Simulation summary

With r2SCAN, we obtain for delafossite AlCuO₂ in R-3m, no. 166 (biaxial ε_∥ = +1%, (10-10) plane) (remark: without LO-TO splitting) a highest zone-center phonon frequency of 751 cm⁻¹. Measurements on unstrained AlCuO2 (rhombohedral delafossite, R-3m) find a highest zone-centre phonon of 767.2 cm⁻¹ (Raman spectroscopy).
With PBEsol, we obtain for MgMoN2 in P63/mmc (+2% uniaxial strain along [0001]) an energy relative to the unstrained cell of 5.623 meV/atom and a uniaxial stress, positive in tension of 9.863 GPa.
Calculations on CoV₂Si₂ in Immm, no. 71 with r2SCAN+rVV10 yield a theoretical band gap of 0.00 eV.
Calculations on Ga₃W in Pmm2, no. 25 with r2SCAN yield a formation energy of 0.15 eV per atom.
With mBEEF, we obtain for antiperovskite Mn4N in Pm-3m (at 3 GPa) a density of states within about 0.2 eV of the Fermi level of 0.893 states/eV per atom, a spin polarisation near the Fermi level of -67.33 % and a largest spin moment on one atom of 3.904 μB. As measured, Mn4N (ε, Pm-3m) at ambient pressure has an ordered moment of 3.53 μB (for Mn, 300 K, corner site Mn I (0,0,0), neutron diffraction).
Calculations on PdMg₃Ca₂ in R-3m, no. 166 with PBEsol yield a lowest optical phonon at the zone centre (negative if imaginary) of 46.44 cm⁻¹, a resistivity from phonons at 300 K (in the basal plane) of 14.84 μΩ cm, a resistivity from phonons at 300 K (along c) of 13.73 μΩ cm, an electron-phonon coupling constant λ of 0.282 and an electrons' mean free path at 300 K of 10.27 nm.
With WC, we obtain for ZnNiPtTi in I-4m2, no. 119 (under uniaxial strain of -2.25% in the [100] direction) a mean Fermi velocity of 1.595 10⁵ m/s.
With PBEsol, we obtain for GaCu₃ in Fm-3m, no. 225 a formation energy of -0.10 eV per atom.
With optB86b-vdW, we obtain for BaInN in P4/nmm a density of states within about 0.2 eV of the Fermi level of 0.279 states/eV per atom.
Calculations on Ga₃In₂P₃Sb₂ in R3m, no. 160 with HSE06 yield a formation energy of -0.25 eV per atom.
Calculations on NiIr₂Zr in P4/mmm, no. 123 with PBEsol yield a density of states within about 0.2 eV of the Fermi level of 0.787 states/eV per atom, a mean Fermi velocity of 3.895 10⁵ m/s, a shear modulus (Hill average) of 133.0 GPa, a Young's modulus (Hill average) of 340.6 GPa, an elastic constant C11 of 398.8 GPa and an elastic constant C12 of 176.5 GPa.
Calculations on Zn₄MoTa in F-43m, no. 216 with AM05 yield a theoretical band gap of 0.00 eV.
With N12, we obtain for Ag₄SrBa₃Se₆ in Cm, no. 8 a formation energy of -1.09 eV per atom.
With TASK, we obtain for AuSbF₆ in R-3, no. 148 a mean electron effective mass of 0.68 electron masses.
Calculations on Al₃GaN₄ in R3m, no. 160 with G0W0+BSE yield a refractive index at 589 nm with excitons of 2.234.
Calculations on HfTi2Zn3 in P4/mmm with r2SCAN yield a volume of 16.0 Å³ per atom.
Calculations on PtSnHfS₆ in P3m1, no. 156 with OFR2 yield a mean electron effective mass of 0.54 electron masses.
With r2SCAN+D3(BJ), we obtain for InZnRh₂ in P4/mmm, no. 123 a volume of 14.6 Å³ per atom.
Calculations on AlIn₃PAs₃ in R3m, no. 160 (under uniaxial strain of -3% in the [1-100] direction) with HSE06 yield a mean transverse strain of 0.816 %.
Calculations on Ir₂CoSi₆ in P-3m1, no. 164 with PET-OMat-S (machine-learned potential) yield a bulk modulus of 172 GPa.
Calculations on CoNi3 in R-3m (+2.4% biaxial strain in the (0001) plane, other dimensions held) with PBEsol (remark: without LO-TO splitting) yield a highest zone-center phonon frequency of 290 cm⁻¹.
With r2SCAN, we obtain for CuLuO₂ in R-3m, no. 166 a volume of 14.5 Å³ per atom.
Calculations on SiO₂ in P2₁/c, no. 14 (biaxial ε_∥ = -0.8%, (001) plane) with r2SCAN yield a longest distance from Si to its first shell of neighbours of 1.614 Å and a strain normal to the (001) plane of 0.406 %.
With r2SCAN+D3(BJ)+SOC, we obtain for Ga₆NP₄As in R3, no. 146 a formation energy of -0.44 eV per atom.